crystal, space group, case, method, remark, atomic volume [Å³/atom], observed
zinc-blende ZnS, -, -2% uniaxial strain along [001], PBEsol+D3(BJ), -, 19, unstrained ZnS (F-43m): volume 20.51 Å³/atom (diffraction)
La3YO, Pm-3m, -, r2SCAN+SOC, -, 28, -
ScPt₂In, #123, -, r²SCAN, -, 18, -
FrCsIn2S4, C2, -, GGA-PBEsol, -, 35, -
SnSTe, #186, -, LDA, doubtful: it relaxed to a cell whose proportions differ from the given one's by over 8%, 25, -
Zr₄N, #65, -, GGA-PBEsol, -, 19, -
InScCu2O2Te2, P4mm, at 5 GPa, r²SCAN, -, 17, -
Pb₃O₄, #14, -, rVV10, -, 19, "Pb3O4 (Pbam): volume 18.17 Å³/atom (140 K, diffraction)"
SnCd₂Zn₂Te₅, #160, -, PET-OMat-S (machine-learned potential), -, 35, -
Ti₂CoAl₃, #166, at 2 GPa, HSE, -, 14, -
TaNb₃As₄, #5, -, r²SCAN, -, 18, -
La2YScO6, R3, -, HISS, -, 15, -
LuNbS4, I41/a, -, PET-OMAD-S (machine-learned potential), -, 21, -
In₂SnBi₂, #12, -, rev-vdW-DF2, -, 31, -
Cs₂BaSn₂Te₄, #12, -, r2SCAN+SOC, -, 43, -
Li₃Ga, #225, at 3 GPa, GGA-PBEsol, -, 14, -
Li₂AlIrO₄, #10, +1% biaxial strain in the (100) plane, vdW-DF-cx, -, 9, -
SrPbSn₂O₆, #146, +1.6% uniaxial strain along [0001], PBEsol+D3(BJ), -, 15, -
Ca2ZnO3, P-3m1, -, LDA, -, 12, -
Ga2ZnGeN4, I-4, -, r²SCAN, -, 11, -
A15 Ti₃Ir, #223, -, MS-PBEl, -, 16, volume 15.64 Å³/atom (diffraction)
Mg₃Ni₂Cu, #65, -, GGA-PBEsol, -, 14, -
Fr₆Te₂SeS, #143, -, PET-MAD-S 1.6 (machine-learned potential), -, 47, -
BaAgGe₃, #107, -, HSE, -, 23, -